When BrCrS (Pmmn) is calculated with r2SCAN+rVV10, the largest spin moment on one atom is 3.049 μB. When it is measured, the ordered moment is 3.09 μB (orthorhombic FeOCl-type, for Cr, 1.8 K, neutron powder diffraction).